Simulation summary

When Rb₂CuFeCl₆ (R3̄m) is calculated with r2SCAN+rVV10, the volume is 23.9 Å³ per atom. We ran HSEsol on SrLu₂ZnO₅ (Immm) and found that its volume is 12.6 Å³ per atom. When K2MoO3S (C2/m) is calculated with DFT (r2SCAN), the volume is 20.4 Å³ per atom. When Pb₂LuNbO₆ (R3) is calculated with hybrid DFT (HSE06), the volume is 14.5 Å³ per atom. We ran r2SCAN+rVV10 on LuSbO4 (C2/c) and found that its volume is 11.8 Å³ per atom. We ran DFT (r2SCAN) on VNiH₃ (Cmcm) and found that its volume is 6.8 Å³ per atom. When Ti₉O (Cm) is calculated with DFT-PBE, the volume is 16.0 Å³ per atom. We ran DFT (r2SCAN) on CdSbO₂F (Pnma) and found that its volume is 14.9 Å³ per atom. When La₂PtGe₆ (Cm) is calculated with DFT (r2SCAN), the volume is 22.4 Å³ per atom. When SrB₂O₃F₂ (P31m) is calculated with DFT-PBE, the volume is 10.3 Å³ per atom. When MnTlSb (P4/nmm) is calculated with DFT (r2SCAN), the volume is 28.2 Å³ per atom. We ran r2SCAN+rVV10 on RbVO3 (Pbcm) and found that its volume is 16.6 Å³ per atom. When RbVO3 (Pbcm) is measured, the volume is 17.18 Å³/atom (diffraction).